DFT results

- CuAlCr4S8 (space group F-43m), at 6 GPa: PBE highest spin magnetic moment among all atomic sites 2.846 Bohr magnetons; vs measured: CuAlCr4S8 (F-43m) at ambient pressure: ordered moment 2.2 μB (for Cr, 2 K, powder neutron diffraction)
- cubic CuNi3 (space group Pm-3m, no. 221): r2SCAN highest spin magnetic moment among all atomic sites 0.614 Bohr magnetons